Calculated properties

1. Ti3CN2 (P-3m1, no. 164): PBE unit-cell parameter a 3.026 Å, lattice parameter c 7.408 Å
2. α-MoO3 (Pnma), sheet, 2 layers: HSE06@PBE calculated Eg (direct) 4.177 eV [experimental value: MoO3 (orthorhombic alpha-MoO3, Pnma): smallest direct gap = 3.2 eV (nanostructure, diffuse reflectance spectroscopy)]
3. ordered NbAs1.5P0.5 (Cm, no. 8): PBEsol K0 143 GPa
4. alpha-cristobalite GeO2 (P41212), (001) surface, 5.5 Å film: HSE03 ionization potential (IP) 9.2 eV
5. ScP, (001) film, about 11 Å thick, with yttrium in place of the outermost scandium: PBE work function Φ 3.8 eV
6. FeSnAs(100) (Pmn2_1, no. 31), thickness t = 4.5 Å: revPBE (remark: doubtful) specific surface energy 0.9 J m-2
7. A-type La2O3: revPBE (remark: doubtful: it includes the strain energy of another functional's geometry) E_f -3.3 eV per atom [experimental value: formation enthalpy = -1794.1 kJ/mol (298 K)]
8. ScHfCu2 (P4/mmm), (110) surface, 4.5 Å film: PBEsol specific surface energy 1.7 J m-2
9. FeNbSe4 (Cm, no. 8), sheet, layer count 2: LDA (remark: doubtful) work function Φ 5.1 eV
10. W2GeSi3 (Amm2), (010) surface, 6.9 Å film: PBEsol DOS near EF (about ±0.2 eV) 0.684 states/eV per atom
11. ordered Zn0.5Cd0.5O (P4/mmm, no. 123): r²SCAN (remark: doubtful: it includes the strain energy of another functional's geometry) mixing enthalpy with respect to Fm-3m CdO and Fm-3m ZnO 115.1 meV atom⁻¹
12. Ge2SbAsTe5 (P3m1, no. 156), germanium-site silicon (SiGe) (site 2 of 2), substitution level 1/8: rev-vdW-DF2 (remark: doubtful) substitutional energy 0.6 eV
13. TaSi3C4(11-20) (P3m1, no. 156), thickness t = 4.7 Å: r²SCAN (remark: doubtful: it includes the strain energy of another functional's geometry) specific surface energy 2.4 J m-2
14. CuPt-ordered Ga2AsSb (R3m), (11-20) surface, 6.3 Å film: PBE E_vac − E_CBM 4.7 eV
15. ordered Ge1.5Si1.5N4 (P-6, no. 174), silicon-site boron (BSi), substitution level 1/6: PBE (remark: doubtful: the moment doesn't fit the electron count, so bands are partly filled on this k-mesh) net spin magnetic moment per cell 0.779 μB, maximum atom-resolved spin moment 0.114 μB
16. rutile VO2 (P4_2/mnm, no. 136), neutral oxygen vacancy (Vac_O), periodic cell with 24 atoms: r²SCAN DOS near EF (about ±0.4 eV) 0.396 states/eV per atom, spin polarisation of the electronic states near the Fermi level 77.36 %, net spin magnetic moment per cell 9.833 μB, maximum atom-resolved spin moment 1.400 μB
17. PdPt3Ge2Si2 (Pm, no. 6): PET-MAD-S 1.6 (machine-learned potential) V/N 16 Å3/atom
18. ScCd3, (0001) film, about 7 Å thick, with zinc in place of the outermost cadmium: PBEsol work function Φ 3.9 eV
19. Cd2ZnS2Se (P3m1, no. 156), neutral sulfur vacancy (VS) (site 3 of 4), 36-atom cell, μi = μi(pure element): PET-OMat-S (machine-learned potential) defect formation energy 2.6 eV
20. HfZrNbN3(010) (Imm2, no. 44), thickness t = 4.5 Å: PET-OMat-S (machine-learned potential) specific surface energy 1.2 J m-2
21. Pb2SeTe (R-3m), (11-20) surface, 4.4 Å film: HSE06 calculated band-gap energy 1.9 eV [experimental value: bulk PbSe0.5Te0.5 (alloy, Fm-3m): band gap = 0.3 eV (300 K, optical gap)]
22. PdIr3Si8 (Cmmm, no. 65): LDA density 8.323 g cm⁻³, average nearest-neighbor distance 2.440 Å, unit-cell parameter a 8.014 Å, b lattice parameter 11.32 Å, lattice parameter c 3.994 Å, mean interatomic distance between iridium and its 8 nearest neighbouring atoms 2.443 Å
23. AlBN2 (P-4m2), In substituting for Al, 1 in 8: LDA (remark: doubtful: it includes the strain energy of another functional's geometry) substitutional energy 4.5 eV
24. CsKMnH6 (F-43m): PBE electron effective mass m* 3.10 mₑ
25. Ta3Mo2(010) (Fmmm, no. 69), thickness t = 6.9 Å: r2SCAN+rVV10 (remark: doubtful: it includes the strain energy of another functional's geometry) specific surface energy 3.0 J m-2
26. NbWSe4 (P-6m2, no. 187): rVV10 DOS near EF (about ±0.4 eV) 0.414 states/eV per atom
27. SnZnSe2 (R3m), sheet, 3 layers: SevenNet-l3i5+D3(BJ) (machine-learned potential) cleaving energy 0.4 J m-2
28. orthorhombic NiSi(100) (Pnma, no. 62), thickness t = 5.0 Å: MACE-MPA-0 (machine-learned potential) specific surface energy 2.0 J m-2
29. cubic SrSi2(001), thickness t = 6.5 Å: revTPSS work function Φ 3.3 eV
30. Al7Ga2P3As6 (Cm, no. 8): GFN1-xTB (tight binding) arithmetic mean of the Voigt and Reuss shear moduli 30.68 GPa, Young's modulus E in the Hill approximation 79.94 GPa, maximum zone-centre phonon frequency ω_max of the modelled cell 401.9 cm-1, mixing enthalpy with respect to P3m1 Ga3PAs2 and P3m1 Al3PAs2 -25.16 meV atom⁻¹, Poisson's ratio νH in the Hill approximation 0.303, Vickers hardness (empirical model) 4.633 GPa
31. alpha-Li2O(111), thickness t = 7.9 Å: MS2 (remark: doubtful: it includes the strain energy of another functional's geometry) specific surface energy 0.6 J m-2
32. RbAuSe (Cmcm), neutral Rb-on-Au antisite, under +1.5% of biaxial strain in the (001) plane, 24-atom cell, from the pure elements: PBEsol defect formation energy -0.2 eV